DFT results

Co2GeLa2Si (space group P4mm, tetragonal) was studied in r2SCAN+rVV10, where its net magnetization equals 0.17 μB per atom.
Within optB88-vdW, CaP2N4 (space group Cc) is found to have a CBM effective mass of 0.91 m_0.
Within DFT-HSE06, Ba2Ca8ZnCd intermetallic (space group I4/mmm, tetragonal) is found to have a cell volume per atom of 41.4 Å^3/atom.
lead zinc selenide (PbZnSe2) (space group Pmn21, orthorhombic) was studied in DFT-PBEsol, where its low-frequency dielectric constant equals 16.5.
Co6ZnGaPb4 (space group P6/mmm) was studied in DFT-HSE06 (remark: doubtful: the cell isn't fully relaxed), where its mean density of states in a window of roughly ±0.4 eV centred on E_F equals 0.381 states/eV per atom, its degree of spin polarisation around E_F equals -13.75 % and its largest single-site spin moment (m_max) equals 1.994 Bohr magnetons.
InSbO3 (space group R3m) was studied in vdW-DF-C09, where its cell volume per atom equals 15.9 Å^3/atom.
Ta2NbWMo2 intermetallic (space group Cmmm, orthorhombic) was studied in DFT-r2SCAN, where its electron-phonon resistivity at 300 K equals 5.3 μΩ-cm.
RuCu2Al4 (space group I4/mmm) was studied in DFT-r2SCAN, where its electron-phonon resistivity at 300 K equals 28.8 μΩ-cm.
sodium mercury oxide (Na2HgO2) (space group I4/mmm, tetragonal) was studied in GW (G0W0 from PBE), where its theoretical band gap equals 3.46 eV.
double perovskite Ba2GdO6Sb was studied in DFT-PBEsol, where its net magnetization equals 0.70 μB per atom.
Sc4Al3InO12 (space group P-1) was studied in DD-PBE0, where its theoretical band gap equals 7.04 eV.
Within PET-OMat-S (machine-learned potential), TiNbNi8Ga2 intermetallic (space group P-1, triclinic) is found to have a formation energy per atom of -0.31 eV atom⁻¹.
tin platinum selenide (SnPtSe4) (space group Imma, orthorhombic) was studied in MGGAC, where its directionally averaged hole effective mass (harmonic mean) equals 0.609 m_0.
Within DFT-PBEsol, AcN4PZn2 (space group I-42m, tetragonal) (under biaxial strain of +1.5% in the (100) plane) is found to have an elastic strain energy of 3.829 meV atom⁻¹ and an average in-plane stress (tensile positive) of 3.237 GPa.
Within DFT-r2SCAN, magnesium zinc sulfide (MgZnS2) (space group I-42d, tetragonal) (+2% uniaxial deformation along [110]) is found to have a cell volume per atom of 21.2 Å^3/atom.
bixbyite Ga2O3 (P = 3 GPa) was studied in GFN1-xTB (tight binding), where its cell volume per atom equals 10.6 Å^3/atom. As measured, Ga2O3 (C2/m) at ambient pressure has a volume of 10.44 Å³/atom (273 K, diffraction).
AuInPd2 intermetallic (space group P4mm, tetragonal) was studied in r2SCAN-L (remark: doubtful), where its ⟨v_F⟩ equals 7.286 10⁵ m/s.
C7Hf3Si4 (space group R3m, rhombohedral) was studied in DFT-HSE06, where its formation energy per atom equals -0.10 eV atom⁻¹.
AuNO2F6 (space group P2/m) was studied in B3LYP, where its theoretical direct gap E_g,dir equals 4.390 eV.
scandium boride (Sc2B) (space group P-3m1, trigonal) (at the lattice parameters of Sc2C) was studied in rVV10, where its lowest q = 0 optical phonon frequency ν_opt (minus sign if imaginary) equals 169.4 cm⁻¹.
Within DFT-PBEsol, Zn2Cd2SeS3 (space group P1) is found to have a lowest q = 0 optical phonon frequency ν_opt (minus sign if imaginary) of 46.22 cm⁻¹.
Al4AsIn2P5 (space group P3m1, trigonal) (at the lattice parameters of In2Al4P5Sb) was studied in PBEsol+D3(BJ), where its theoretical direct gap E_g,dir equals 1.212 eV.
Within DFT-r2SCAN, φ-AgIn2 (space group I4/mcm) is found to have a phonon-limited in-plane resistivity ρ_ab at 300 K of 13.07 μΩ-cm, a c-axis ρ_e-ph at 300 K of 15.48 μΩ-cm, an electron-phonon coupling constant λ of 0.823 and an electron mean free path λ (300 K) of 7.625 nm.
Heusler Co2FeGa was studied in PET-OMat-S (machine-learned potential), where its formation energy per atom equals -0.22 eV atom⁻¹. When it is measured, the formation enthalpy is -103 kJ/mol (give or take 0.027, at 298 K, by direct synthesis calorimetry).
Within r2SCAN+rVV10, zirconium titanium lead oxide (ZrTiPbO2) (space group Cmcm, orthorhombic) is found to have a formation energy per atom of -2.20 eV atom⁻¹.
GeO8Si2Ti (space group Immm, orthorhombic) was studied in DFT-r2SCAN, where its theoretical direct gap E_g,dir equals 2.147 eV.
BeCa3N2O (space group P4/mmm, tetragonal) was studied in DFT-HSE06, where its theoretical direct gap E_g,dir equals 2.335 eV.
lithium niobium oxide (LiNbO2) (space group R3m, rhombohedral) was studied in DFT-PBEsol, where its cell volume per atom equals 9.5 Å^3/atom. In the lab, LiNbO2 (P63/mmc) shows a volume of 9.66 Å³/atom (diffraction).
Within SevenNet-0 (machine-learned potential), cobalt oxide (CoO) (space group P42/mmc, tetragonal) (at the lattice parameters of CrO) (remark: without LO-TO splitting) is found to have a top zone-centre optical mode of 358 cm⁻¹. As measured, unstrained CoO (Fm-3m) has a highest zone-centre phonon of 335.2 cm⁻¹ (295 K, infrared reflectivity).
NaCaLuH6 (space group P-6) (-0.5% biaxial strain in the (0001) plane) was studied in r2SCAN+SOC, where its elastic strain energy equals 0.201 meV atom⁻¹ and its average in-plane stress (tensile positive) equals -0.604 GPa.
Within DFT-PBEsol, PdAl2 (space group Fm-3m) (+2.4% biaxial strain in the (001) plane) (remark: without LO-TO splitting) is found to have a top zone-centre optical mode of 305 cm⁻¹.
Ca3N2OZn (space group P4/mmm, tetragonal) was studied in DFT-r2SCAN, where its cell volume per atom equals 15.4 Å^3/atom.